r2SCAN gives Ba2ZrPbO6 (P4/mmm) (remark: doubtful) a m_h* (harmonic average over directions) of 1.226 m₀.

HSE06@PBE gives CuPt-ordered GaAlAs2 (#160) ((0001) biaxial strain, ε = +1.2%) a computed lowest direct band-gap energy E_dir of 1.103 eV.

MACE-MPA-0 (machine-learned potential) predicts that Pd6GeSi2 (#174) has an elastic modulus C44 of 77.09 GPa, a polycrystalline Poisson's ratio ν (Hill average) of 0.362, a longitudinal wave velocity of the polycrystalline aggregate of 4.863 km s⁻¹, an aggregate shear-wave velocity V_S of 2.263 km s⁻¹ and a Θ_D (elastic) of 309.1 K.

PBEsol predicts that BeCd3S2Se2 (P3m1) (remark: doubtful) has a static relative permittivity of 9.9.

r2SCAN gives NiPt (R-3m) (remark: doubtful: it includes the strain energy of another functional's geometry) a ΔH_f of -0.07 eV/atom. Measurements on NiPt (P4/mmm) find a formation enthalpy of -19 kJ/mol (298 K, calorimetry).

PET-OMAD-S (machine-learned potential) gives δ′-Ti2N (I41/amd) (+1.5% biaxial strain in the (001) plane) an E(ε) − E(0) of 6.645 meV atom⁻¹ and an average of the two in-plane principal stresses (tension taken as positive) of 5.572 GPa.

r2SCAN predicts that a free-standing 2D crystal of WMoSe4 has an electron band mass of 0.42 m₀.

PBE gives Zr2Co3Pd3 (#194) a ΔH_f of -0.41 eV/atom.

PBE gives Hf2Nb5N7 (#12) an a-axis lattice constant of 10.57 Å, a unit-cell parameter b of 3.133 Å, a c-axis lattice parameter of 9.463 Å, a crystallographic density D_x of 9.813 g/cm3, an average nearest-neighbour interatomic distance of 2.196 Å and an angle β between the conventional lattice vectors a and c of 96.80 degrees.

LDA predicts that MnBN2 (P-3m1) (at 8 GPa) has a density of states N(E) averaged over approximately E_F ± 0.2 eV of 0.543 states/eV per atom.

LDA gives a sheet of Ge4S4Te3Se (remark: doubtful) an electron work function of 4.89 eV.

PBE predicts that La2AlGaO6 (#148) has an a-axis lattice constant of 5.505 Å, a c-axis lattice parameter of 13.33 Å, a crystallographic density D_x of 6.700 g/cm3, an average nearest-neighbour interatomic distance of 2.035 Å, a shortest Ga–X distance (X in the first shell) of 2.004 Å and a longest center-to-vertex distance in the Ga coordination polyhedron of 2.004 Å.

rev-vdW-DF2 gives SrSnO2 (#11) a crystallographic density D_x of 4.922 g/cm3, an average nearest-neighbour interatomic distance of 2.158 Å, an a-axis lattice constant of 5.378 Å, an angle β between the conventional lattice vectors a and c of 106.3 degrees and a mean Sr-site bond distance (CN = 4) of 2.482 Å.

r2SCAN gives YLuAl2O6 (#121) a lowest zone-center optical phonon frequency (negative if imaginary) of -190.1 1/cm.

MS2 predicts that SnGeSTe (#160) ((0001) plane strained biaxially by -3.6%, remaining dimensions unchanged) has a computed bandgap of 0.00 eV.

PBE gives anatase-type ZrO2 (#141) (remark: doubtful: it includes the strain energy of another functional's geometry) a ΔH_f of -3.40 eV/atom. As measured, ZrO2 (α, monoclinic, P21/c) has a formation enthalpy of -263.04 kcal/mol (single crystal, 298.15 K).

LDA (VWN) gives SnZrS2 (#166) (at 0.5 GPa) a density of states N(E) averaged over approximately E_F ± 0.2 eV of 0.565 states/eV per atom and a mean magnitude of the group velocity on the Fermi surface of 5.439 10⁵ m/s.

PBE0@PBE predicts that SnGeSi6 (#111) (at 2 GPa) has a computed bandgap of 1.21 eV.

PBE+D3(BJ) predicts that WMoS2Te2 (#187) has a Voigt–Reuss–Hill shear modulus of 42.15 GPa, a modulus of elasticity (Hill average) of 101.8 GPa, an elastic modulus C11 of 179.3 GPa, an elastic modulus C12 of 54.50 GPa, an elastic modulus C13 of 13.40 GPa and an elastic modulus C33 of 70.34 GPa.

LDA gives HgAg3 (#221) a density of states N(E) averaged over approximately E_F ± 0.2 eV of 0.252 states/eV per atom, a mean magnitude of the group velocity on the Fermi surface of 13.30 10⁵ m/s, a Voigt–Reuss–Hill shear modulus of 30.47 GPa, a modulus of elasticity (Hill average) of 84.67 GPa, an elastic modulus C11 of 149.2 GPa and an elastic modulus C12 of 116.9 GPa.

PBE predicts that elpasolite (K2NaAlF6) ((111) plane strained biaxially by +1.5%, remaining dimensions unchanged) has an electron band mass of 0.54 m₀.

LDA predicts that Mg2SnGeO4 (Cm) has a m_h* (harmonic average over directions) of 1.143 m₀.

vdW-DF-cx gives Li3SbO4 (I4/mmm) (+1.6% biaxial strain in the (001) plane) a volume per atom of 9.8 Å3/atom. When unstrained Li3SbO4 (P2/c) is measured, the volume is 9.49 Å³/atom (293 K, diffraction).

SevenNet-l3i5 (machine-learned potential) predicts that KCaZrBiO6 (F-43m) has a ΔH_f of -2.10 eV/atom.

GW (G₀W₀@LDA) gives Mg2AsCl (P3m1) (+2.4% biaxial strain in the (0001) plane, other dimensions held) a computed lowest direct band-gap energy E_dir of 2.014 eV.

HSE06 predicts that SrAl2HfO6 (#155) has a computed lowest direct band-gap energy E_dir of 5.301 eV.

PBEsol gives CoAl2 (#164) a volume per atom of 13.3 Å3/atom.

rVV10 predicts that CdZnO2 (#99) (at the lattice parameters of CdSnO2) (remark: doubtful) has a density of states N(E) averaged over approximately E_F ± 0.4 eV of 0.144 states/eV per atom.

PBEsol gives PdS2 (#205) (at the lattice parameters of PdSe2) a density of states N(E) averaged over approximately E_F ± 0.4 eV of 0.602 states/eV per atom.

LDA (VWN) gives Hf4ZrC5 (I4/mmm) (+0.75% biaxial strain in the (001) plane) a density of states N(E) averaged over approximately E_F ± 0.2 eV of 0.140 states/eV per atom.

PBE gives RuCoNi2Si8 (#10) ((001) biaxial strain, ε = -2.4%) a longest center-to-vertex distance in the Ni coordination polyhedron of 2.417 Å and an out-of-plane strain ε_⊥ for the (001) orientation of 2.524 %.

LDA predicts that YPdGe (#216) has a density of states N(E) averaged over approximately E_F ± 0.2 eV of 1.185 states/eV per atom and a mean magnitude of the group velocity on the Fermi surface of 2.437 10⁵ m/s.